DFT results

rev-vdW-DF2 predicts that ordered InSe0.75S0.25 [P-3m1] (ordered, space group P-3m1, 17% unlike pairs) has a cell volume per atom of 29.2 A^3/atom. PBE gives Cu2ZnSnO4 [P-3m1] a formation energy from the elements of -0.81 eV/atom. PBE+U predicts that Cs2Ni2As2O7 [Imm2] has a maximum local spin moment of 2.050 Bohr magnetons. PBE gives Cs3NbO8 [I-42m] a cell volume per atom of 20.1 A^3/atom. SevenNet-l3i5 (machine-learned potential) predicts that LiTaO3 [R-3c] has an incompressibility of 152 GPa. Experimentally, LiTaO3 (R3c) has a bulk modulus of 125.9 GPa (single crystal, 298 K, constant E, Reuss value from measured single-crystal elastic constants). r2SCAN+D4 gives willemite-II Si3N4 [I-43d] (+1.12% shear strain between [001] and [110]) (remark: doubtful) an electron band mass of 0.60 m_e. Experiment gives Si3N4 (amorphous) an electron mass of 0.5 m_e (film, approximate value). MACE-MPA-0+D3(BJ) (machine-learned potential) predicts that Sc2TaNbO8 [P2] has a shear modulus (VRH average) of 66.78 GPa, a Hill-averaged Young's modulus of 176.7 GPa, a polycrystalline Poisson's ratio ν (Hill average) of 0.323, a longitudinal acoustic velocity (polycrystalline average) of 6.652 km s⁻¹, a shear sound speed (polycrystalline) of 3.402 km s⁻¹ and a Debye temperature from elastic constants of 498.5 K. MACE-MPA-0 (machine-learned potential) predicts that half-Heusler ScNiSb has a cell volume per atom of 19.0 A^3/atom. PBE gives TiGeO4 [Pnc2] a softest optical mode frequency at q = 0 (negative if unstable) of 147.1 cm⁻¹, a one-third of the trace of the high-frequency dielectric tensor of 6.012 and a direction-averaged n(0) of 2.452. PBE predicts that InGa2Al2P5 [R3m] (+1.5% biaxial strain in the (11-20) plane) has a calculated band gap Eg of 0.86 eV. PET-OMat-S (machine-learned potential) gives BiRuFe2O6 [R3] an elastic constant C44 of 46.10 GPa. PET-OMat-S (machine-learned potential) predicts that TaAlN2 [P-6] (remark: without LO-TO splitting) has a highest optical phonon frequency at Γ of 682 cm⁻¹. HSE06@PBE gives Ga2TeSe [P63mc] a calculated band gap Eg of 1.07 eV. Experiment gives GaTe0.5Se0.5 (alloy, monoclinic, C2/m) a band gap of 1.8 eV (nanostructure, photoluminescence). SCAN predicts that TiCoAl2 [R-3m] has a density of states N(E) averaged over approximately EF ± 0.2 eV of 0.671 states/eV per atom, a mean Fermi velocity ⟨vF⟩ of 2.791 10⁵ m/s, a spin polarization near the Fermi level of -19.03 % and a maximum local spin moment of 1.559 Bohr magnetons. PBE predicts that Pb2BiTaO6 [P4/mmm] has a formation energy from the elements of -1.51 eV/atom. PBE gives a sheet of WSe2 a valence band maximum below the vacuum level of 5.09 eV. PBEsol gives ordered Zr0.2Ti0.8N [Immm] (pressurized to 1.5 GPa) a longest Ti–neighbour distance in the first coordination sphere of 2.177 Å and a relative volume change of -0.507 %. PBE gives Ge3SO6 [Cmcm] (pressurized to 2 GPa) a calculated minimum vertical band gap of 2.782 eV. rVV10 predicts that InBP2 [P-6m2] has a softest optical mode frequency at q = 0 (negative if unstable) of -199.0 cm⁻¹. PBEsol gives Mg4CdZnAs4 [Pm] (-0.5% biaxial strain in the (100) plane) a longest Cd–neighbour distance in the first coordination sphere of 3.057 Å and a strain component in the direction normal to (100) of 0.383 %. PET-OMat-S (machine-learned potential) gives ordered CdS0.5Se0.5 [P3m1] a cell volume per atom of 28.0 A^3/atom. PBE gives pre-perovskite PbTiO3 [I4/m] (+1.5% biaxial strain in the (001) plane) a strain component in the direction normal to (001) of -0.752 %. MACE-MPA-0 (machine-learned potential) predicts that Co2AgCu [Cm] has a formation energy from the elements of 0.30 eV/atom. PBE gives Mg3Al2N4 [C2/c] (+2% equibiaxial strain in (100)) a cell volume per atom of 11.2 A^3/atom. LDA predicts that BeTeO4 [I-4] (+1.8% shear deformation between [100] and [001]) has a calculated minimum vertical band gap of 3.128 eV. PBE predicts that Li3Ag [Fm-3m] has a cell volume per atom of 16.8 A^3/atom. MACE-MPA-0 (machine-learned potential) predicts that spinel MgCo2O4 (I41/amd symmetry prior to optimization) has a Debye temperature from elastic constants of 550.9 K. PBEsol predicts that LiBiZr2S6 [Pmm2] has a cell volume per atom of 25.4 A^3/atom. rev-vdW-DF2 predicts that GeSi4C5 [R3m] (at 3 GPa) has a lattice constant a of 2.697 Å, a lattice parameter c of 50.49 Å, a ρ of 3.837 g/cm3, an average nearest-neighbor distance ⟨dNN⟩ of 1.882 Å, a shortest Ge–neighbor distance in the first coordination shell of 2.579 Å and a longest Ge–neighbour distance in the first coordination sphere of 2.697 Å. PBE gives CsCrP2Se7 [C2] (at 2 GPa) a net magnetization of 0.27 μB/atom. PBE+D3(BJ) gives 3R-MoSSe [R3m] (+1% equibiaxial strain in (0001)) (remark: without LO-TO splitting) a highest optical phonon frequency at Γ of 430 cm⁻¹. Experimentally, MoSSe (Janus 2H-type monolayer, P3m1) has a highest zone-centre phonon of 444 cm⁻¹ (monolayer, 10 K, Raman). PBE0 predicts that SrCaAsBr [Pmm2] (in the SrCaAsI lattice) has a calculated band gap Eg of 1.92 eV.